Calculations on quaternary Heusler HfVCrAl with r2SCAN+rVV10 yield a largest atomic moment of 3.23 μB, a magnetisation of 0.00 T and a lead of parallel spins over the best other order of -592 meV per magnetic atom. Calculations on Fe3Co4Be (Im-3m) with DFT-PBE yield a largest atomic moment of 2.70 μB, a magnetisation of 1.83 T, a size of the spin polarisation at Fermi level of 14 % and a lead of parallel spins over the best other order of 141 meV per magnetic atom. Calculations on CuMnVO4 (Cmcm, orthorhombic) with DFT-PBE yield a largest atomic moment of 3.94 μB, a magnetisation of 0.00 T and a lead of parallel spins over the best other order of -37 meV per magnetic atom. With r2SCAN+rVV10, we obtain for MnSiTe2 (Pmn21, orthorhombic) a largest atomic moment of 4.10 μB, a magnetisation of 0.00 T, a size of the spin polarisation at Fermi level of 0.0 % and a lead of parallel spins over the best other order of -420 meV per magnetic atom. With DFT-r2SCAN, we obtain for FeIrF6 (R-3, rhombohedral) a largest atomic moment of 3.93 μB, a magnetisation of 0.00 T and a lead of parallel spins over the best other order of -2 meV per magnetic atom. Calculations on monoclinic Cr3Te4 with DFT-PBE yield a largest atomic moment of 3.38 μB, a magnetisation of 0.67 T, a size of the spin polarisation at Fermi level of 96 % and a lead of parallel spins over the best other order of 28 meV per magnetic atom. Experimentally, it has an ordered moment of 2.68 μB (monoclinic, single crystal, for Cr, 3 K, field-dependent magnetization M(H)) and a saturation moment per atom of 0.857 μB (approximate, printed per Cr atom). Calculations on U3N4S (R-3m, rhombohedral) with DFT-HSE06 yield a largest atomic moment of 1.19 μB, a magnetisation of 0.39 T and a lead of parallel spins over the best other order of 68 meV per magnetic atom. With r2SCAN+U, we obtain for Mn2GeO4 (Imma) a largest atomic moment of 4.23 μB, a magnetisation of 0.00 T and a lead of parallel spins over the best other order of -50 meV per magnetic atom.